GW (G₀W₀@PBEsol) gives TiAsCl [P3m1] (biaxially strained by +0.5% in the (0001) plane) a calculated lowest direct bandgap of 1.270 eV. PET-OMat-S (machine-learned potential) gives Cd₅Al₃ [Amm2] (biaxially strained by -1% in the (001) plane) (remark: doubtful) an average volume per atom of 21.2 Å³ per atom. DFT (PBEsol) predicts that MnZnO₂ [P3m1] (magnetic moments reversed on every other (0001) plane) has a magnetic moment of 0.00 μB per atom. DFT (PBE) predicts that LuTaO4 [P-4m2] has a lowest zone-center optical phonon frequency (negative if imaginary) of -163.9 1/cm, an average ε∞ of 5.854, a mean long-wavelength refractive index of 2.420 and an extraordinary minus ordinary refractive index of -0.282. Experiment gives LuTaO4 (M'-type fergusonite, P2/a, P2/c) an electronic permittivity of 4.18 (ceramic, 300 K, infrared reflectivity fit). DFT-LDA gives ordered SnS₀.₅Te₀.₅ [R-3m] a C44 of 53.69 GPa, a Hill-averaged Poisson ratio of 0.246, a longitudinal sound velocity vl (polycrystalline) of 4.044 km/s, a transverse wave speed cT in a polycrystalline solid of 2.348 km/s and a θD from elastic constants of 259.9 K. r2SCAN meta-GGA predicts that VMo2CrN4 [P-6m2] (remark: doubtful: it includes the strain energy of another functional's geometry) has an enthalpy of formation of -0.69 eV/atom. r2SCAN meta-GGA gives ordered Ga₀.₅Al₀.₅N [P3m1] (biaxially strained by -2% in the (0001) plane) a strain energy of 13.85 meV atom⁻¹ and an average in-plane normal stress (+ tensile, − compressive) of -10.23 GPa. DFT (PBE) predicts that CaF2 [Fm-3m] (+0.5% uniaxial strain along [001]) has a density of 3.081 g cm⁻³, a mean NN distance of 2.391 angstrom, a shortest Ca–X distance (X in the first shell) of 2.391 angstrom, a longest Ca bond length in the first coordination shell of 2.391 angstrom and an avg. transverse strain εT of -0.104 %. Measurements on unstrained CaF2 (cubic, Fm-3m) find a density of 3.18 g/cm³ (293 K). rigid-ion Morse (force field) predicts that Mg6ZnO7 [C2/m] (+0.5% biaxial strain in the (100) plane) has a strain energy of 0.518 meV atom⁻¹ and an average in-plane normal stress (+ tensile, − compressive) of 1.724 GPa. DFT-LDA gives Li6TaNbO16 [C2] a reciprocal of the direction-averaged inverse hole effective mass of 8.751 m_e. PET-OMat-S+D3(BJ) (machine-learned potential) gives PbZnSeTe [Pmm2] a lowest zone-center optical phonon frequency (negative if imaginary) of -62.69 1/cm. MACE-MPA-0 (machine-learned potential) predicts that WGeSn [C2/m] has an average volume per atom of 17.2 Å³ per atom. DFT (PBEsol) gives a sheet of SnSe a calculated lowest direct bandgap of 0.903 eV. MACE-MPA-0 (machine-learned potential) predicts that Pd₄GeV [P-6m2] has a compression modulus of 151 GPa. MACE-MPA-0 (machine-learned potential) predicts that CsLi₆BiO₆ [R-3m] has an enthalpy of formation of -1.77 eV/atom. r2SCAN meta-GGA predicts that MgCo₆P₄ [P-6m2] (+2% uniaxial strain parallel to [0001]) has an average volume per atom of 11.2 Å³ per atom. Measurements on unstrained MgCo6P4 (P-6m2) find a volume of 11.62 Å³/atom (diffraction). DFT (PBEsol) gives Cs3Rb2Br2I3 [I4/mmm] (+0.8% uniaxial strain along [001]) a calculated band gap of 3.65 eV. DFT (PBE) predicts that a two-dimensional (2D) nanosheet of ordered InSe₀.₅S₀.₅ (both in-plane lattice constants changed by +1%) (remark: doubtful) has an electron affinity (EA) of 4.80 eV. DFT (PBE) predicts that HfCrN2 [P-6m2] (remark: doubtful) has a DOS within ~0.2 eV of EF of 0.403 states/eV per atom. DFT (PBEsol) gives VS₂ (vanadium(IV) sulfide) [P-3m1] a DOS within ~0.2 eV of EF of 0.674 states/eV per atom and a Fermi-surface average of vF of 3.482 10⁵ m/s. DFT (PBEsol) predicts that Ta3VO10 [Pm] (on the lattice of Ta3NbO10) has a mean NN distance of 1.877 angstrom and a mean distance d_avg of the 6 nearest atoms from the V site of 1.955 angstrom. DFT-LDA gives In₂GaAlAs₄ [Pmm2] (+1.2% [100]/[001] shear strain) a strain energy of 0.499 meV atom⁻¹ and a shear stress of 0.535 GPa. DFT (PBE) predicts that Mg3Cd2Zn3O8 [P3m1] (+1.5% uniaxial strain along [1-100]) has an average electron effective mass of 0.19 m_e. r2SCAN meta-GGA gives NaBiSe₂ [R-3m] a density of 6.033 g cm⁻³, a mean NN distance of 2.976 angstrom, a unit-cell parameter a of 4.198 angstrom, a c-axis length of 21.10 angstrom and a mean distance d_avg of the 6 nearest atoms from the Na site of 3.032 angstrom. As measured, NaBiSe2 (NaCl type, disordered cations, Fm-3m) has a density of 6.4 g/cm³ (powder, pycnometer). SevenNet-l3i5 (machine-learned potential) predicts that MgCdZnTe₃ [P3m1] has a compression modulus of 36 GPa. DFT (PBE) predicts that HfFeSi₂ [Immm] has a magnetic moment of 0.00 μB per atom. DFT (PBEsol) predicts that a sheet of CdFePBr (remark: not the ground state) has a DOS within ~0.2 eV of EF of 0.465 states/eV per atom, a spin polarisation in the vicinity of the Fermi level of -55.81 % and a largest atomic spin magnetic moment of 2.601 μB. DFT (PBEsol) predicts that TiSi₄C₅ [I-4m2] has a density of 3.374 g cm⁻³, a mean NN distance of 1.902 angstrom, a unit-cell parameter a of 3.116 angstrom, a c-axis length of 22.32 angstrom and a mean distance d_avg of the 4 nearest atoms from the Ti site of 2.009 angstrom. DFT (PBEsol) predicts that Mg₃Se₂S [Cmc2₁] (biaxially strained by +1.5% in the (010) plane) has a calculated band gap of 2.70 eV. r2SCAN+D3(BJ) gives TaWMoS₆ [P3m1] (biaxially strained by +0.75% in the (0001) plane) a unit-cell parameter a of 3.246 angstrom, a c-axis length of 18.25 angstrom, a density of 6.513 g cm⁻³, a mean NN distance of 2.429 angstrom, a shortest W–X distance (X in the first shell) of 2.420 angstrom and a longest W bond length in the first coordination shell of 2.422 angstrom. DFT (PBE) gives SrCaHf₂O₆ [P4/mmm] (at p = 12 GPa) a dilatation ΔV/V of -6.143 %. PET-OMat-S (machine-learned potential) predicts that Pt₂Al₃ [P6₃/mmc] has an enthalpy of formation of -0.85 eV/atom. As measured, Pt2Al3 (P-3m1) has a formation enthalpy of -475 kJ/mol (quoted from the de Boer and Pretorius compilations).